Simulation summary

With DFT (PBEsol), we obtain for In2Ag2Au2BiSb (Amm2) a volume per atom of 22 Å3/atom.

Calculations on Co2CuPt2 (Imm2) with DFT (r2SCAN) yield a volume per atom of 13 Å3/atom.

Calculations on RhIr2Te6 (C2/m) with PET-OMat-S (machine-learned potential) yield a volume per atom of 25 Å3/atom.

Calculations on ScTaO4 (Cmmm) with AM05 yield a volume per atom of 12 Å3/atom.

Calculations on Sr2Pt2Al3 (C2/m) with DFT (r2SCAN) yield a volume per atom of 22 Å3/atom.

With MACE-MPA-0 (machine-learned potential), we obtain for LiNbO3-type zinc tin trioxide (R3c) a volume per atom of 12 Å3/atom.

Calculations on ordered Mg0.25Zn0.75Se0.5Te0.25S0.25 (Cm) with PBEsol+D3 yield a volume per atom of 24 Å3/atom.

With SevenNet-0 (machine-learned potential), we obtain for Al3La3Sn2Tl (Cm) a volume per atom of 27 Å3/atom.

With r2SCAN+D3(BJ), we obtain for Cl2OOs (Immm) a volume per atom of 18 Å3/atom.

With DFT (r2SCAN), we obtain for A15 PtTa3 a volume per atom of 17 Å3/atom.

Calculations on Mo5Pt10Ta (Immm) with PET-OMAD-S (machine-learned potential) yield a volume per atom of 15 Å3/atom.

With EAM (force field), we obtain for 4H-elemental silver (P6_3/mmc) a volume per atom of 17 Å3/atom. Measurements on Ag (P63/mmc) find a volume of 18.04 Å³/atom (diffraction).

With BEEF-vdW, we obtain for Ge4Hf2Ta4TiV (Amm2) a volume per atom of 18 Å3/atom.

With r2SCAN+D3(BJ), we obtain for ordered PtSe1.5S0.5 (P2/m) a volume per atom of 21 Å3/atom.

With MACE-MPA-0 (machine-learned potential), we obtain for Sr3Bi2 (tristrontium dibismuthide) (R-3c) a volume per atom of 46 Å3/atom.

With DFT (LDA), we obtain for ordered Ba0.5Ca0.5B2F8 (C2/m) a volume per atom of 11 Å3/atom.